Calculated properties

| Crystal | Symmetry | Theory | Result | experiment |
|---|---|---|---|---|
| Ba2ZnN2 | I4/mmm, No. 139 | r2SCAN | ∂Eg/∂p -35.8 meV/GPa; calculated derivative of the band gap with respect to ln V 2.04 eV; calculated volume deformation potential of the minimum direct band gap 3.44 eV; modulus of hydrostatic compression 57.0 GPa | - |
| Li4SiO4 | Cmcm, No. 63 | r2SCAN | ∂Eg/∂p 71.8 meV/GPa; calculated derivative of the band gap with respect to ln V -7.03 eV; calculated volume deformation potential of the minimum direct band gap -7.03 eV; modulus of hydrostatic compression 97.9 GPa | - |
| RhSnF6 | P-1, No. 2 | r2SCAN | ∂Eg/∂p 15.2 meV/GPa; calculated derivative of the band gap with respect to ln V -0.41 eV; calculated volume deformation potential of the minimum direct band gap -0.17 eV; log-log slope of magnetic moment versus volume 0.07; modulus of hydrostatic compression 26.9 GPa | - |
| Ba2Zn2P2O | C2/m, No. 12 | r2SCAN | ∂Eg/∂p -14.8 meV/GPa; calculated derivative of the band gap with respect to ln V 0.90 eV; calculated volume deformation potential of the minimum direct band gap 0.29 eV; modulus of hydrostatic compression 60.4 GPa | - |
| K2Zn3(SeO3)4 | C2/c, No. 15 | r2SCAN | ∂Eg/∂p -32.0 meV/GPa; calculated derivative of the band gap with respect to ln V 0.98 eV; calculated volume deformation potential of the minimum direct band gap 1.10 eV; modulus of hydrostatic compression 30.7 GPa | - |
| wurtz-stannite Cu2MgSiS4 | - | r2SCAN | ∂Eg/∂p 66.7 meV/GPa; calculated derivative of the band gap with respect to ln V -5.33 eV; calculated volume deformation potential of the minimum direct band gap -5.33 eV; modulus of hydrostatic compression 79.9 GPa | - |
| epsilon-Bi2O3 | - | r2SCAN | ∂Eg/∂p 63.7 meV/GPa; calculated derivative of the band gap with respect to ln V -1.41 eV; calculated volume deformation potential of the minimum direct band gap -1.41 eV; modulus of hydrostatic compression 22.1 GPa | Bi2O3 (alpha, monoclinic, P21/c): bulk modulus = 85.4 GPa (powder, 300 K, high-pressure synchrotron XRD) |